First-principles data

At the LDA+SOC level, Te (space group Pm-3m) (at 1.5 GPa) shows a density of states within about 0.2 eV of the Fermi level of 0.554 states/eV per atom.
According to GGA-PBE, cubic SiIn (space group #225) has a density of states within about 0.2 eV of the Fermi level of 0.505 states/eV per atom, a mean Fermi velocity of 12.01 10⁵ m/s and an energy relative to the I-4m2 structure of 2.14 meV/atom.
At the GGA-PBE level, monoclinic TaHfSe₄ (space group #10) (+1.2% biaxial strain in the (100) plane) shows a density of states within about 0.2 eV of the Fermi level of 0.360 states/eV per atom.
In experiments on NbN (hexagonal epsilon, P63/mmc), the shear modulus is 201 GPa (ceramic, 300 K, ultrasonic measurements). In experiments on NbN (ε, hexagonal, P63/mmc), the Young's modulus is 480 GPa. According to GGA-PBEsol, δ′-NbN (space group P63/mmc) (started as NiAs type) has a density of states within about 0.2 eV of the Fermi level of 0.306 states/eV per atom, a mean Fermi velocity of 4.533 10⁵ m/s, a shear modulus (Hill average) of 195.1 GPa, a Young's modulus (Hill average) of 489.2 GPa, an elastic constant C11 of 497.5 GPa and an elastic constant C12 of 271.8 GPa.
At the LAK level, cubic Hg₃Cu (space group #221) shows a density of states within about 0.2 eV of the Fermi level of 0.354 states/eV per atom and a mean Fermi velocity of 6.967 10⁵ m/s.
At the r²SCAN level, hexagonal FeSb (space group #194) shows a density of states within about 0.2 eV of the Fermi level of 1.124 states/eV per atom, a mean Fermi velocity of 2.483 10⁵ m/s, a spin polarisation near the Fermi level of -57.53 % and a largest spin moment on one atom of 2.192 μB.
According to LDA, 1T-TiSe₂ (-3.6% biaxial strain in the (0001) plane, other dimensions held) has a density of states within about 0.2 eV of the Fermi level of 0.332 states/eV per atom, a mean Fermi velocity of 5.204 10⁵ m/s, an energy relative to the unstrained cell of 27.81 meV/atom and a mean in-plane stress, positive in tension of -6.676 GPa.
At the LDA level, monoclinic InSb (space group #12) shows a density of states within about 0.2 eV of the Fermi level of 0.507 states/eV per atom and a mean Fermi velocity of 11.65 10⁵ m/s.
According to GGA-PBE, rhombohedral WTi₄C₅ (space group #166) (+0.8% biaxial strain in the (0001) plane) has a density of states within about 0.2 eV of the Fermi level of 0.259 states/eV per atom, an energy relative to the unstrained cell of 2.281 meV/atom and a mean in-plane stress, positive in tension of 4.501 GPa.
At the r²SCAN level, orthorhombic Fe₂MoB₄ (space group #71) (-1.5% uniaxial strain along [010]) shows a density of states within about 0.2 eV of the Fermi level of 0.398 states/eV per atom, a spin polarisation near the Fermi level of -44.24 % and a largest spin moment on one atom of 1.195 μB.
According to PW91, trigonal In₂GaAsBi₂ (space group #156) (at 2 GPa) has a density of states within about 0.2 eV of the Fermi level of 0.080 states/eV per atom.
At the LAK level, PtAgCuAl (space group Pmmm) (-0.8% uniaxial strain along [010]) shows a density of states within about 0.2 eV of the Fermi level of 0.336 states/eV per atom and a mean Fermi velocity of 7.909 10⁵ m/s.
Experiment gives W (Im-3m) a shear modulus of 153 GPa (bcc), a Young's modulus of 400 GPa (bulk), a C11 of 501 GPa (bcc, single crystal, 298 K) and a C12 of 203 GPa (cubic, single crystal, 298 K). According to LDA, bcc W has a density of states within about 0.2 eV of the Fermi level of 0.469 states/eV per atom, a mean Fermi velocity of 8.372 10⁵ m/s, a shear modulus (Hill average) of 158.2 GPa, a Young's modulus (Hill average) of 410.3 GPa, an elastic constant C11 of 563.9 GPa and an elastic constant C12 of 221.7 GPa.
According to AM05, ZrWN2 (space group R-3m) has a density of states within about 0.2 eV of the Fermi level of 0.454 states/eV per atom and a mean Fermi velocity of 6.339 10⁵ m/s.
At the GGA-PBEsol level, WC-type MoN (-1.5% biaxial strain in the (0001) plane) shows a density of states within about 0.2 eV of the Fermi level of 0.523 states/eV per atom, a mean Fermi velocity of 6.612 10⁵ m/s, an energy relative to the unstrained cell of 9.958 meV/atom and a mean in-plane stress, positive in tension of -10.82 GPa.
At the GGA-PBE level, tetragonal BiY₂O₂ (space group #139) (+1.5% biaxial strain in the (001) plane, other dimensions held) (remark: doubtful) shows a density of states within about 0.2 eV of the Fermi level of 0.127 states/eV per atom.
According to r²SCAN, MoPdGe (space group P-62m) has a density of states within about 0.2 eV of the Fermi level of 0.801 states/eV per atom.
According to GGA-PBE, tetragonal Ru₂LaP₂ (space group #139) (-1.2% biaxial strain in the (110) plane) has a density of states within about 0.2 eV of the Fermi level of 0.521 states/eV per atom, an energy relative to the unstrained cell of 4.625 meV/atom and a mean in-plane stress, positive in tension of -3.311 GPa.
According to LDA, In2GaTe2Se (space group Immm) (at 1 GPa) has a density of states within about 0.2 eV of the Fermi level of 0.340 states/eV per atom.
At the GGA-PBE level, cubic BiInIr (space group #216) shows a density of states within about 0.2 eV of the Fermi level of 0.464 states/eV per atom and a mean Fermi velocity of 6.745 10⁵ m/s.
According to GGA-PBE, monoclinic Al₂Ga₂N₃As (space group #8) (+1.5% uniaxial strain along [001], other dimensions held) has a density of states within about 0.2 eV of the Fermi level of 0.071 states/eV per atom, an energy relative to the unstrained cell of 2.018 meV/atom and a uniaxial stress, positive in tension of 3.073 GPa.
According to GGA-PBEsol, orthorhombic SnCd₃Pt₃Sb (space group #25) has a density of states within about 0.2 eV of the Fermi level of 0.310 states/eV per atom.
According to RPBE, hexagonal MoNbN₂ (space group #187) has a density of states within about 0.2 eV of the Fermi level of 0.422 states/eV per atom.
According to r²SCAN, MnCo7 (space group Cmm2) (+2% uniaxial strain along [100]) has a density of states within about 0.2 eV of the Fermi level of 0.984 states/eV per atom, a spin polarisation near the Fermi level of -72.18 % and a largest spin moment on one atom of 3.380 μB.